Calculated properties

compound; symmetry; system; measured; functional; calculated band gap [eV]
LaLuSc2O6; P-3m1, No. 164; +1% biaxial strain in the (0001) plane, other dimensions held; -; HSE06 hybrid DFT; 4.81
ScSbSeTe2; C2/m; -; -; DFT-LDA; 0.00
Ga2AlN3; R3, No. 146; -; Ga2AlN3 (alloy, P63mc): band gap = 4.09 eV (film, photoluminescence peak); DFT (PBEsol); 2.45
TiIr2PtSi4; Pm, No. 6; -1% uniaxial strain along [010]; -; DFT (PBEsol); 0.00
Fe2Co2Pd3Ni; P2/m, No. 10; -; -; PW91; 0.00
ordered In0.5Ga0.5P; P3m1, No. 156; -2.4% biaxial strain in the (0001) plane; unstrained In0.5Ga0.5P (alloy, F-43m): band gap = 1.98 eV; HSE06@PBE; 1.57
ZrSi2O6; C2, No. 5; -2% uniaxial strain along [100]; -; HSE06@PBE; 6.87
GaS; -; sheet; -; r2SCAN meta-GGA; 2.81
NaYSi2O6; P4/mmm; at 4 GPa; -; DFT (PBEsol); 4.23
CuFeP; P-62m, No. 189; -; -; DFT (PBE); 0.00
Sc2MoN2O2; P-6m2, No. 187; -; -; RPBE; 0.00
YBiCr2O6; R3, No. 146; -; -; WC; 0.85
Hf2ZrS6; C2/m, No. 12; +1% biaxial strain in the (001) plane; -; GLLB-SC; 1.81
ordered Si1.5Sn0.5C; I-4m2, No. 119; -; -; DFT (PBEsol); 0.00
rock-salt NaF; Fm-3m; +1.5% biaxial strain in the (111) plane; unstrained NaF (NaCl structure, Fm-3m): band gap = 11.6 eV; SCAN; 6.90
AuCrTe2; P-3m1; -; -; LAK; 0.00
MgCdPI; P3m1, No. 156; -1% biaxial strain in the (0001) plane; -; HSE06 hybrid DFT; 1.17
Cs4PtPdC4; P-3m1; -; -; mBJ; 1.66
HfZr2TiO8; Pm, No. 6; +1% uniaxial strain along [001], other dimensions held; -; DFT (PBEsol); 3.37
K3Au3Sb2; R-3m; -; -; HSE06@PBE; 1.55
GeBi4Te7; P-3m1, No. 164; +3% biaxial strain in the (0001) plane, other dimensions held; unstrained GeBi4Te7 (layered, alternating Bi2Te3 quintuple and GeBi2Te4 septuple layers, PbBi4Te7 type, P-3m1): band gap = 0.17 eV (single crystal, 23 K, ARPES); HSE03; 0.62
Ta2NbN3; P-6, No. 174; +1% biaxial strain in the (10-10) plane; -; r2SCAN+rVV10; 0.00
Sn3Hf3P5N3; P-6; on the lattice of Sn3Ge3P5N3; -; DFT (PBEsol); 0.00
CuZn2ScSe4; I-42m, No. 121; -3% biaxial strain in the (001) plane; -; DFT (PBE); 1.22
α-vanadium(V) oxide; -; -1.2% biaxial strain in the (001) plane; unstrained V2O5 (Pmmn): band gap = 2.2 eV (indirect); LDA+U; 2.10
Cu2NF; P-4m2, No. 115; -2.4% biaxial strain in the (001) plane, other dimensions held; -; DFT (PBE); 0.00
layered lithium niobite; -; +2% biaxial strain in the (11-20) plane, other dimensions held; -; HSE06@PBE; 2.23
CdHgSTe; R3m; +1.5% shear strain between [1-100] and [0001]; -; DFT (PBE); 0.00
Mg2CdZnO4; P4/mmm, No. 123; -; -; PW91; 0.30
cadmium metastannate; Cm, No. 8; +2% biaxial strain in the (100) plane; unstrained CdSnO3 (perovskite): band gap = 3.0 eV; mBJ; 2.01
paraelectric LN; -; -; LiNbO3 (R3c): optical gap = 3.83 eV (optical absorption); DFT (PBE); 2.49
PI3; R-3; -; -; HSE06 hybrid DFT; 2.67